Calculated properties

formula  symmetry  system  theory  remark  result  measured
AsSU  P4/nmm  -  PBEsol+SOC  doubtful  electronic DOS in a window of about ±0.2 eV centered on the Fermi energy 1.324 states/eV per atom; highest spin magnetic moment among all atomic sites 1.446 μB; magnitude of the largest atomic orbital magnetic moment 1.803 μB  ordered moment 1.24 μB (for U, by neutron scattering)
C8H24N6NiO4  P-1  -  HSE06+SOC  -  highest spin magnetic moment among all atomic sites 1.632 μB; magnitude of the largest atomic orbital magnetic moment 0.126 μB  -
CSi2Sn9  P3m1  uniaxial [1-100] strain of -2.4%  PBEsol  -  volume 28.5 A^3/atom  -
beta-F2Kr  -  -  r²SCAN+D3(BJ)  -  volume 19.8 A^3/atom  -
NbPt3  Pm-3m  with the lattice vectors of NbIr3  PBEsol+D3(BJ)  -  electronic DOS in a window of about ±0.2 eV centered on the Fermi energy 1.213 states/eV per atom; mean magnitude of the group velocity on the Fermi surface 2.814 10⁵ m/s; Voigt–Reuss–Hill shear modulus 126.9 GPa; VRH Young's modulus 342.8 GPa; stiffness matrix element C11 514.8 GPa; stiffness matrix element C12 316.2 GPa  -
Ba3C  Cmme  with the lattice vectors of Ba3O  HSEsol+SOC  -  electronic DOS in a window of about ±0.2 eV centered on the Fermi energy 0.908 states/eV per atom  -
Cu3Mo  Pmmn  -  BEEF-vdW  -  R(589 nm) 54.84 %; refractive index n (λ = 589 nm) 3.090; extinction coefficient k at 589 nm 3.262; refractive index n (λ = 193 nm) 1.315; extinction coefficient k at 193 nm 1.949  -
ZrV2N  Cmmm  at 5 GPa  PBEsol  -  volume 12.7 A^3/atom  -
Fe3Ni5  R-3m  -  PBEsol  -  lowest Γ-point phonon frequency excluding acoustic modes (imaginary reported as negative) 59.89 cm⁻¹  -
C4H5BrClN3  P-1  at 0.5 GPa  rVV10  -  volume 11.4 A^3/atom  C4H5BrClN3 (P-1) at ambient pressure: volume 11.97 Å³/atom (158 K, diffraction)
C10H12O8  P-1  at 1.5 GPa  rVV10  without LO-TO splitting  highest Γ-point phonon frequency 3142 cm⁻¹  -
CdPb4SeTe4  I4/mmm  -  GFN1-xTB (tight binding)  -  volume 29.4 A^3/atom  -